mBEEF predicts that LiRu2Si (Fm-3m) has an E_form of -0.38 eV/atom.

SCAN gives rhombohedral AlGaIn2Sb4 (R3m, #160) (remark: doubtful: it includes the strain energy of another functional's geometry) an E_form of -0.16 eV/atom.

DFT (PBEsol) predicts that tetragonal Sb4AlP4As (I-4m2, #119) has a lowest zone-center optical phonon frequency (negative if imaginary) of -45.57 1/cm.

MEAM (force field) predicts that TiNi2 (Cmcm) (+2% uniaxial strain along [010]) (remark: doubtful: it relaxed to a cell whose proportions differ from the given one's by over 8%) has a strain energy per atom of 2.328 meV/atom and a uniaxial normal stress (compression negative) of 2.868 GPa.

HISS predicts that Sr2MgAlIn2 (P1) has a volume per atom of 28.9 Å³ per atom.

LC-ωPBE gives rhombohedral Bi2Se3 (R-3c, #167) a calculated band-gap energy of 4.98 eV. As measured, Bi2Se3 (trigonal layered, R-3m) has a band gap of 0.2 eV (optical measurement).

r2SCAN meta-GGA predicts that VPt (Pm-3m) has an electronic density of states near the Fermi level (within about 0.2 eV) of 1.295 states/eV per atom, a mean magnitude of the group velocity on the Fermi surface of 3.595 10⁵ m/s, a near-EF spin polarization of 57.21 %, a maximum site-projected spin moment of 2.055 μ_B and an energy difference ΔE with respect to the Pmma phase of 207.0 meV/atom.

MACE-MPA-0 (machine-learned potential) gives tetragonal NiRh2AlC (P4/mmm, #123) a volume per atom of 12.1 Å³ per atom.

AM05 gives rock-salt ZrC a calculated band-gap energy of 0.00 eV.

r²SCAN+rVV10 gives NbPt2S3Se3 (P3m1) a volume per atom of 20.6 Å³ per atom.

r2SCAN meta-GGA gives vacancy-ordered double perovskite Rb2PbCl6 (Fm-3m) (on the lattice of Rb2PoCl6) an average ε∞ of 2.931, a long-wavelength refractive index n∞ averaged over polarisation directions of 1.712 and a birefringence n∥ − n⊥ relative to the optic axis of 0.000.

r²SCAN+D3(BJ) predicts that rhombohedral PbS2 (R-3m, #166) (in the SnS2 lattice) (remark: without LO-TO splitting) has a highest optical phonon frequency at Γ of 313 1/cm.